Simulation summary

[HSE06] alpha-nickel(II) molybdate, under biaxial strain of +2.4% in the (100) plane: cell length a = 9.458 Å, cell length b = 8.995 Å, c lattice constant = 7.813 Å, theoretical density = 4.830 g cm⁻³, ⟨d_NN⟩ = 1.828 Å, shortest Ni nearest-neighbour distance = 2.017 Å; vs experiment: NiMoO4 (C2/m): a = 9.592, b = 8.755, c = 7.655 Å (powder, X-ray diffraction, on the paper's own axes)
[GGA-PBEsol] CePd2Zn3 (space group P6/mmm): cell length a = 5.233 Å, c lattice constant = 4.309 Å, theoretical density = 8.924 g cm⁻³, ⟨d_NN⟩ = 2.689 Å; vs experiment: a = 5.384, c = 4.277 Å (X-ray diffraction)
[HSE06] CdHg3S4 (space group Fmm2): cell length a = 8.376 Å, cell length b = 8.372 Å, c lattice constant = 11.85 Å, theoretical density = 6.735 g cm⁻³, ⟨d_NN⟩ = 2.559 Å
[HSE06] open-framework Si (Si24) (space group Cmcm), +0.8% uniaxial strain along [001]: cell length a = 3.817 Å, cell length b = 10.67 Å, c lattice constant = 12.77 Å, theoretical density = 2.152 g cm⁻³, ⟨d_NN⟩ = 2.338 Å, shortest Si nearest-neighbour distance = 2.332 Å; vs experiment: Si (Cmcm): a = 3.818, b = 10.692, c = 12.637 Å (powder X-ray diffraction, on the paper's own axes); unstrained Si (Si24, Cmcm): density 2.163 g/cm³